Simulation summary

## GeSi2 in P-3m1, gallium at the silicon position (Ga_Si) (next to 1 Ge and 3 Si), biaxial ε∥ = -1.2% in (0001) ({111} in cubic indices), 1/36 substitution
DFT (LDA) results
remark: doubtful: it includes the strain energy of another functional's geometry
substitutional energy: 0.35 eV

## FePd in P63/mmc
r²SCAN+rVV10 results
near-Fermi-level density of states (DOS, window half-width ≈ 0.2 eV): 0.920 states/eV per atom
⟨vF⟩: 3.615 10⁵ m/s
spin polarization near EF: -72.51 %
largest local spin magnetic moment μ_spin: 3.097 Bohr magnetons
experimental value: FePd (CuAuI type, P4/mmm): ordered moment 2.85 μB (for Fe)

## Ga2TaNbO8 in I-42d
MACE-MPA-0 (machine-learned potential) results
ΔHf: -2.48 eV per atom

## CoPdNi in P3m1, (11-20) surface, 7.8 Å film
DFT (PBEsol) results
magnetization M: 0.96 μ_B/atom

## ScCu3In2O6 in P-3m1, cobalt at the copper position (Co_Cu) (site 2 of 2), 1-in-9 replacement
DFT (PBEsol) results
lattice parameter a: 3.276 angstrom
lattice constant c: 17.22 angstrom
average nearest-neighbor distance at the 2-coordinate dopant site: 1.796 angstrom
relative change in mean atomic volume: 0.162 %

## CuAg3I4 in P-43m
DFT (PBE) results
incompressibility: 28 GPa

## potassium metastannate in Pnma
DFT (PBEsol) results
lattice parameter a: 5.768 angstrom
b lattice parameter: 10.36 angstrom
lattice constant c: 6.989 angstrom
experimental value: a = 5.74, b = 10.34, c = 7.14 Å (diffraction, on the paper's own axes)

## ScInO3 in R3c
MACE-MPA-0 (machine-learned potential) results
cell volume per atom: 12.6 Å^3/atom